Simulation summary

Compound, Symmetry, System, Theory, Remark, Result, observed
Na3Li(SO4)2·6H2O, R3c, -, BLYP, -, compression modulus 27 GPa, -
Ti3GeC2 MAX phase, -, -, BEEF-vdW, -, heat of formation -0.8 eV/atom, -
monoclinic H4B2O4, P21/c, -, vdW-DF3-opt2, -, heat of formation -1.4 eV/atom, "H4B2O4 (phase not stated): formation enthalpy -335.6 kcal/mol, or -1.455 eV/atom (single crystal, 298 K, reaction calorimetry)"
spinel CdCr2O4, Fd-3m, -, HSEsol, in its own antiferromagnetic order, net magnetization 0.0 Bohr magnetons per atom, -
tetragonal RbPb2Br5, I4/mcm, -, optB86b-vdW, -, volume 32 Å³ per atom, volume 32.05 Å³/atom (diffraction)
cubanite (CuFe2S3), Pnma, -, HSEsol, -, m_spin(Fe) 3.50 Bohr magnetons, "ordered moment 3.2 μB (orthorhombic cubanite, single crystal, for Fe, neutron diffraction)"
rock salt CaSe, -, -, PBE+D3, -, εs 12, static permittivity 7.8
orthorhombic LaAl, Cmcm, -, LAK, -, volume 28 Å³ per atom, -
dwornikite (NiSO4·H2O), -, -, AM05, -, volume 10 Å³ per atom, volume 9.50 Å³/atom (diffraction)
zinc blende ZnSe, F-43m, -, RPBE, -, ωTO(Γ) 184 cm-1, zone-centre TO phonon 212 cm⁻¹ (sphalerite)
monoclinic CrCl3, -, -, r2SCAN-L, -, cell length a 5.995 Å; b 10.388 Å; unit-cell parameter c 6.244 Å; interaxial angle β 108.04 deg, "a = 5.959, b = 10.321, c = 6.114 Å (monoclinic layered, 298 K, single crystal diffraction, on the paper's own axes)"
orthorhombic LuCoC2, Amm2, -, r2SCAN0, -, volume 11 Å³ per atom, -
orthorhombic SrB4O7, Pmn21, -, optB86b-vdW, -, volume 8 Å³ per atom, volume 8.37 Å³/atom (diffraction)
CaCl2-type CaBr2, Pnnm, -, PBE0, -, volume 34 Å³ per atom, volume 32.74 Å³/atom (diffraction)
X2-Y2SiO5, C2/c, -, RPBE, "of the electrons alone, at long wavelengths", refractive index (RI) 1.85; optical birefringence 0.0260, "refractive index 1.8 (at 420 nm, at emission peak wavelength)"
tetragonal ZnIn2Te4, I-4, structure relaxed with r2SCAN+rVV10, r2SCAN0, -, calculated VBM–CBM gap 2.6 eV, "band gap 1.4 eV (roughly, a direct gap, at an unstated temperature, by optical absorption)"